{"compound": "Ti2InC MAX phase", "method": "SCAN", "isotropic shear modulus [GPa]": 107, "isotropic Young's modulus [GPa]": 257, "isotropic Poisson's ratio": 0.198, "elastic constant C11 [GPa]": 310, "elastic constant C12 [GPa]": 73.0, "elastic constant C13 [GPa]": 60.8}
{"compound": "Tl3AsSe3", "space_group": "R3m", "expt.": "C11 33.9 GPa (acoustic velocity)", "method": "PBEsol", "isotropic shear modulus [GPa]": 3.15, "isotropic Young's modulus [GPa]": 9.05, "isotropic Poisson's ratio": 0.438, "elastic constant C11 [GPa]": 28.5, "elastic constant C12 [GPa]": 22.0, "elastic constant C13 [GPa]": 22.0}
{"compound": "Cr2GeC MAX phase", "expt.": "shear modulus 80 GPa (ultrasound), Young's modulus 208 GPa (211 MAX phase), Poisson's ratio 0.29 (ultrasound)", "method": "r2SCAN", "isotropic shear modulus [GPa]": 82.7, "isotropic Young's modulus [GPa]": 192, "isotropic Poisson's ratio": 0.162, "elastic constant C11 [GPa]": 209, "elastic constant C12 [GPa]": 76.5, "elastic constant C13 [GPa]": 25.5}
{"compound": "orthorhombic CaZrO3", "expt.": "Young's modulus 180 GPa (ceramic)", "method": "HSEsol", "isotropic shear modulus [GPa]": 98.2, "isotropic Young's modulus [GPa]": 247, "isotropic Poisson's ratio": 0.260, "elastic constant C11 [GPa]": 327, "elastic constant C12 [GPa]": 95.2, "elastic constant C13 [GPa]": 125}
{"compound": "antifluorite Be2B", "space_group": "Fm-3m", "expt.": "shear modulus 123 GPa (ceramic, ultrasonic velocity)", "method": "vdW-DF2", "isotropic shear modulus [GPa]": 115, "isotropic Young's modulus [GPa]": 273, "isotropic Poisson's ratio": 0.185, "elastic constant C11 [GPa]": 259, "elastic constant C12 [GPa]": 86.8, "elastic constant C13 [GPa]": 86.8}
{"compound": "θ-CuAl2", "space_group": "I4/mcm, no. 140", "expt.": "shear modulus 41.4 GPa (4.2 K, ultrasonic pulse-echo), Young's modulus 103 GPa, Poisson's ratio 0.34", "method": "PBEsol", "isotropic shear modulus [GPa]": 43.8, "isotropic Young's modulus [GPa]": 116, "isotropic Poisson's ratio": 0.324, "elastic constant C11 [GPa]": 189, "elastic constant C12 [GPa]": 77.4, "elastic constant C13 [GPa]": 65.2}
{"compound": "half-Heusler ZrNiSn", "expt.": "shear modulus 85 GPa (half-Heusler, isotropic polycrystal, printed as c44, RUS), Young's modulus 187.7 GPa (half-Heusler, polycrystal, RUS), Poisson's ratio 0.262 (half-Heusler, polycrystal, RUS)", "method": "HSEsol", "isotropic shear modulus [GPa]": 87.7, "isotropic Young's modulus [GPa]": 219, "isotropic Poisson's ratio": 0.246, "elastic constant C11 [GPa]": 277, "elastic constant C12 [GPa]": 76.5, "elastic constant C13 [GPa]": 76.5}
{"compound": "rock salt BaSe", "space_group": "Fm-3m, no. 225", "method": "B3LYP", "isotropic shear modulus [GPa]": 21.7, "isotropic Young's modulus [GPa]": 53.8, "isotropic Poisson's ratio": 0.243, "elastic constant C11 [GPa]": 75.5, "elastic constant C12 [GPa]": 14.5, "elastic constant C13 [GPa]": 14.5}
{"compound": "MnP-type NiSi", "space_group": "Pnma", "expt.": "NiSi (Pnma): Young's modulus 132 GPa (average for polycrystalline thin film)", "method": "PBE0", "isotropic shear modulus [GPa]": 95.0, "isotropic Young's modulus [GPa]": 244, "isotropic Poisson's ratio": 0.283, "elastic constant C11 [GPa]": 306, "elastic constant C12 [GPa]": 178, "elastic constant C13 [GPa]": 89.8}
{"compound": "dolomite CaMg(CO3)2", "expt.": "shear modulus 45 GPa (dolomite, isotropic polycrystal average), Young's modulus 116.6 GPa (dolomite), Poisson's ratio 0.295 (dolomite), C11 205 GPa (ultrasonic), C12 71 GPa (ultrasonic), C13 57.4 GPa (dolomite, 298 K)", "method": "PBE0", "isotropic shear modulus [GPa]": 47.2, "isotropic Young's modulus [GPa]": 121, "isotropic Poisson's ratio": 0.287, "elastic constant C11 [GPa]": 205, "elastic constant C12 [GPa]": 68.6, "elastic constant C13 [GPa]": 57.9}
{"compound": "pyrite-type PtSb2", "expt.": "C11 260 GPa (pyrite, single crystal, 298 K, ultrasonic pulse-echo), C12 68 GPa (pyrite, single crystal, 298 K, ultrasonic pulse-echo)", "method": "optB88-vdW", "isotropic shear modulus [GPa]": 54.1, "isotropic Young's modulus [GPa]": 138, "isotropic Poisson's ratio": 0.275, "elastic constant C11 [GPa]": 205, "elastic constant C12 [GPa]": 50.8, "elastic constant C13 [GPa]": 50.8}
{"compound": "monoclinic InTaO4", "method": "PBE", "isotropic shear modulus [GPa]": 67.5, "isotropic Young's modulus [GPa]": 179, "isotropic Poisson's ratio": 0.322, "elastic constant C11 [GPa]": 241, "elastic constant C12 [GPa]": 135, "elastic constant C13 [GPa]": 136}
{"compound": "KNbO3", "space_group": "Pm-3m", "expt.": "C11 255 GPa (cubic perovskite), C12 80 GPa (cubic, high-temperature cubic phase)", "method": "vdW-DF-cx", "isotropic shear modulus [GPa]": 120, "isotropic Young's modulus [GPa]": 297, "isotropic Poisson's ratio": 0.235, "elastic constant C11 [GPa]": 413, "elastic constant C12 [GPa]": 73.8, "elastic constant C13 [GPa]": 73.8}
{"compound": "413 MAX phase AlTi4N3", "expt.": "shear modulus 127 GPa, Young's modulus 310 GPa (polycrystal, 295 K, ultrasonic pulse-echo), Poisson's ratio 0.22 (polycrystal, 295 K, ultrasonic pulse-echo)", "method": "vdW-DF-cx", "isotropic shear modulus [GPa]": 160, "isotropic Young's modulus [GPa]": 382, "isotropic Poisson's ratio": 0.197, "elastic constant C11 [GPa]": 427, "elastic constant C12 [GPa]": 108, "elastic constant C13 [GPa]": 110}
{"compound": "cubic ZnTe", "space_group": "F-43m, no. 216", "expt.": "shear modulus 23.5 GPa, Young's modulus 64 GPa (zincblende, isotropic polycrystal average), Poisson's ratio 0.3 (isotropic average of measured elastic constants), C11 71.3 GPa (300 K), C12 40.7 GPa (300 K)", "method": "BEEF-vdW", "isotropic shear modulus [GPa]": 21.0, "isotropic Young's modulus [GPa]": 53.4, "isotropic Poisson's ratio": 0.275, "elastic constant C11 [GPa]": 57.9, "elastic constant C12 [GPa]": 30.3, "elastic constant C13 [GPa]": 30.3}
{"compound": "zircon DyVO4", "expt.": "C11 242 GPa, C12 50 GPa (tetragonal I4_1/amd, 298 K, Brillouin scattering)", "method": "r2SCAN+rVV10", "isotropic shear modulus [GPa]": 54.9, "isotropic Young's modulus [GPa]": 147, "isotropic Poisson's ratio": 0.338, "elastic constant C11 [GPa]": 277, "elastic constant C12 [GPa]": 54.0, "elastic constant C13 [GPa]": 93.1}